First-principles data

With MACE-MPA-0 (machine-learned potential), we obtain for ordered CoNiGe0.5Si0.5 in P4mm (using the Pt2Ni2GeSi cell parameters) a shear modulus (Hill average) of 38.77 GPa, a Young's modulus (Hill average) of 100.8 GPa, an elastic constant C11 of 105.5 GPa, an elastic constant C12 of 71.97 GPa, an elastic constant C13 of 59.14 GPa and an elastic constant C33 of 175.3 GPa. With PBEsol, we obtain for Ba2ZnAsBi in Cmc21 a density of states within about 0.2 eV of the Fermi level of 0.265 states/eV per atom. With PBEsol, we obtain for NaSc2AsO6 in R3 (remark: doubtful) a hole mass (harmonic mean over directions) of 7.808 m_e. With r2SCAN, we obtain for TiFe3Ga2 in P4/mmm (remark: doubtful: it relaxed to a cell whose proportions differ from the given one's by over 8%) a volume of 13.2 Å³ per atom. With PBEsol, we obtain for Cd3SbBr3 in Pm (using the Cd3SbI3 cell parameters) a shear modulus (Hill average) of 6.32 GPa, a Young's modulus (Hill average) of 16.39 GPa, a Poisson's ratio (Hill average) of 0.298, a longitudinal speed of sound in a polycrystal of 2.305 km/s and a transverse speed of sound in a polycrystal of 1.237 km/s. With r2SCAN, we obtain for Ti3Si4C7 in R3m (3 GPa) a lattice constant a of 3.149 Å, a lattice constant c of 55.40 Å, a density of 3.559 g/cm³, a mean distance to the nearest neighbour of 1.918 Å, a shortest distance from Si to its first shell of neighbours of 1.874 Å and a longest distance from Si to its first shell of neighbours of 1.917 Å. With RPA@r²SCAN, we obtain for Ta2SiC in P63/mmc a formation energy of -0.58 eV per atom. With optPBE-vdW, we obtain for NbV4Ni in F-43m a density of states within about 0.2 eV of the Fermi level of 1.450 states/eV per atom. With PET-OMat-S (machine-learned potential), we obtain for In3Ga4P3As4 in R3m a formation energy of -0.27 eV per atom. With PET-OMAD-S+D3(BJ) (machine-learned potential), we obtain for C4H11NO2Te in Pmn21 (at 1.5 GPa) a lowest optical phonon at the zone centre (negative if imaginary) of 37.58 cm⁻¹. Calculations on trigonal BaSi2 in P-3m1 with r²SCAN+D3(BJ) (remark: doubtful: it includes the strain energy of another functional's geometry) yield a formation energy of -0.43 eV per atom. When BaSi2 (Pnma) is measured, the formation enthalpy is -140 kJ/mol (powder, Knudsen effusion vapour pressures). Calculations on La4Ni3PtO10 in P-1 (-3% (001) biaxial strain, out-of-plane dimension fixed) with HSE06 yield a calculated band gap of 2.55 eV.